Simulation summary

| crystal | symmetry | system | functional | remark | result | observed |
|---|---|---|---|---|---|---|
| bcc tantalum | - | (110) face, slab thickness = 11.6 Å | GGA-PBEsol | - | DOS within ~0.2 eV of E$_{F}$ 1.327 states/eV per atom | - |
| bcc gold | - | (110) face, slab thickness = 9.3 Å | GGA-PBE | - | work function φ 5.2 eV | Au (fcc, Fm-3m): work function = 5.2 eV (single crystal, (110) face) |
| chalcopyrite copper aluminum disulfide | - | (110) face, slab thickness = 9.4 Å | r²SCAN | - | theoretical min. direct gap 1.943 eV | bulk CuAlS2 (I-42d): band gap = 3.46 eV |
| WSSe | R3m | 2D form, 2-layer stack | LDA | doubtful | electron affinity 3.6 eV | - |
| Na$_{6}$AsPS$_{8}$ | P-4 | neutral Na vacancy (site 3 of 4), 32-atom supercell, elemental reference states | GGA-PBEsol | - | formation energy 2.9 eV | - |
| RuAl | R-3m | - | MACE-MPA-0 (machine-learned potential) | - | V/N 14 A^3/atom | RuAl (Pm-3m): volume = 13.39 Å³/atom (diffraction) |
| tetragonal germanium dioxide | - | (001) face, slab thickness = 8.7 Å | PBE+rVV10L | - | electron affinity 6.4 eV | - |
| ReWS4 | Pm | - | PBE+D3(BJ) | - | V/N 17 A^3/atom | - |
| HfTi$_{2}$CN$_{2}$ | I4/mmm | (110) face, slab thickness = 4.4 Å | r²SCAN | - | DOS within ~0.2 eV of E$_{F}$ 0.446 states/eV per atom | - |
| Bi$_{2}$Sb$_{2}$S$_{3}$Te$_{2}$Se | Cm | 2D form, 2-layer stack | RPBE+D3 | doubtful | ionization potential 4.5 eV | - |
| CsYHgSe3 | Cmcm | - | r²SCAN | - | heat of formation -1.5 eV/atom | - |
| MoW$_{3}$Se$_{8}$ | Pmm2 | - | GFN1-xTB (tight binding) | - | theoretical max. energy gap near E$_{F}$ 1.203 eV; theoretical E$_{gap}$ (HOMO-LUMO) 1.203 eV | - |
| IrCo2Ga3 | P4/mmm | (110) surface, 8.3 Å film | GGA-PBEsol | - | magnetic moment 0.0 μ_B/atom | - |
| Ni$_{2}$CoSi$_{6}$ | Immm | neutral Ni vacancy, supercell size: 36 atoms | GGA-PBEsol | - | mean radial displacement of the defect's first coordination shell (positive outward) -0.111 Å; maximum displacement of a host atom from its unrelaxed position 0.127 Å | - |
| Si4C3Ge | Cm | - | GGA-PBE | - | shortest interatomic contact 1.903 Å | - |
| NiO | Fm-3m | - | GGA-PBEsol | not the ground state; doubtful | maximum site-projected spin moment 0.415 μ_B | ordered moment = 1.8 μB (for Ni, neutron diffraction) |